r²SCAN predicts that ScNbO₄ (scandium niobate) (space group P4̄m2, tetragonal) has an average volume per atom of 11 Å³ per atom.

In the lab, CuBr2 (C2/m) shows a volume of 25.58 Å³/atom (293 K, diffraction). PET-OMAD-S (machine-learned potential) predicts that CuBr₂ (copper(II) bromide) (space group I4̄2d, tetragonal) has an average volume per atom of 25 Å³ per atom.

MACE-MPA-0 (machine-learned potential) gives Ga₂B₂P₃Sb (space group R3m, rhombohedral) (+1.5% biaxial strain in the (0001) plane) an average volume per atom of 18 Å³ per atom.

r²SCAN predicts that La2CuIrAs2O2 (space group P-4m2) (-1.5% biaxial strain in the (001) plane) has an average volume per atom of 18 Å³ per atom.

PET-OMat-S (machine-learned potential) gives Ti₅Pd₂NiSi₈ (titanium palladium nickel silicide) (space group Pm, monoclinic) an average volume per atom of 15 Å³ per atom.

r2SCAN+rVV10 gives LaFe2Zn2C (space group P4/mmm) an average volume per atom of 15 Å³ per atom.

PET-OMat-S (machine-learned potential) predicts that intermetallic Cu₁₀AlIn (space group P6̄2m, hexagonal) (-2% biaxial strain in the (0001) plane) has an average volume per atom of 13 Å³ per atom.

mBEEF predicts that CsLuS₂ (cesium lutetium sulfide) (space group R3̄m, rhombohedral) has an average volume per atom of 29 Å³ per atom.

PET-MAD-S 1.6 (machine-learned potential) gives intermetallic Pd₄Au₅ (space group C2/m, monoclinic) an average volume per atom of 16 Å³ per atom.

r²SCAN predicts that ZnInSnN3 (space group Cc) has an average volume per atom of 14 Å³ per atom.

r²SCAN gives LuNbSe₄ (lutetium niobium selenide) (space group C2/c, monoclinic) (+0.5% biaxial strain in the (001) plane) an average volume per atom of 24 Å³ per atom.

HSE06 predicts that RbLuTe2 (space group P63/mmc) has an average volume per atom of 36 Å³ per atom.

CHGNet 0.3.0 (machine-learned potential) gives RhNi4Al5 (space group P3m1) (at 2 GPa) an average volume per atom of 13 Å³ per atom.

HISS+SOC predicts that intermetallic Y₄Pt₃Ga (space group Pmm2, orthorhombic) (+1% biaxial strain in the (001) plane) has an average volume per atom of 23 Å³ per atom.

LDA predicts that Heusler Co₂FeSi has an average volume per atom of 10 Å³ per atom.

EAM (force field) predicts that intermetallic Ti₄CoCu (space group P4/mmm, tetragonal) (-0.5% biaxial strain in the (110) plane) (remark: doubtful: it relaxed to a cell whose proportions differ from the given one's by over 8%) has an average volume per atom of 15 Å³ per atom.

PBEsol gives CaBi₂ZrO₆ (calcium bismuth zirconium oxide) (space group R3, rhombohedral) (at 8 GPa) an average volume per atom of 14 Å³ per atom.

r²SCAN gives intermetallic HfFe₂ (space group Fd3̄m, cubic) an average volume per atom of 14 Å³ per atom.

MS1 predicts that Ba₂CaTaO₆ (barium calcium tantalum oxide) (space group C2/m, monoclinic) (+1% biaxial strain in the (001) plane) has an average volume per atom of 16 Å³ per atom.

MACE-MPA-0 (machine-learned potential) gives Nb2NiAl3 (space group R-3m) an average volume per atom of 15 Å³ per atom.

PBEsol gives Ni3Sn-type Ni₃In (-2.4% uniaxial strain along [0001]) an average volume per atom of 12 Å³ per atom.

Measurements on C18H10F6 (P-1) at ambient pressure find a volume of 10.45 Å³/atom (183 K, diffraction). HSE06+D3 predicts that C₁₈H₁₀F₆ (space group P1̄, triclinic) (at 4 GPa) has an average volume per atom of 9 Å³ per atom.

PET-MAD-S 1.6 (machine-learned potential) predicts that Tl2Te5 (space group C2/m) has an average volume per atom of 36 Å³ per atom.

LDA predicts that K₂ScRuO₆ (potassium scandium ruthenium oxide) (space group Fm3̄m, cubic) has an average volume per atom of 12 Å³ per atom.

r²SCAN predicts that HfZrTiO₆ (hafnium zirconium titanium oxide) (space group P3m1, trigonal) has an average volume per atom of 10 Å³ per atom.

TM gives intermetallic LiMnAu₂ (space group Fm3̄m, cubic) an average volume per atom of 15 Å³ per atom.

SevenNet-l3i5+D3(BJ) (machine-learned potential) predicts that Ti2Sn3S2Se8 (space group P3m1) has an average volume per atom of 23 Å³ per atom.

PET-OMat-S (machine-learned potential) gives Hf4CoGa3 (space group Pmm2) an average volume per atom of 18 Å³ per atom.

r²SCAN gives Pb5Zn2Se2Te5 (space group R3m) an average volume per atom of 32 Å³ per atom.

r²SCAN gives Rb2ScAlF4Cl4 (space group I4/mmm) an average volume per atom of 21 Å³ per atom.

r2SCAN+SOC gives Rh5MgAl4 (space group P4/mmm) an average volume per atom of 13 Å³ per atom.

Measurements on LaFeO3 (Pnma) find a volume of 12.11 Å³/atom (diffraction). PBEsol predicts that LaFeO₃ (lanthanum ferrite) (space group Pm3̄m, cubic) has an average volume per atom of 11 Å³ per atom.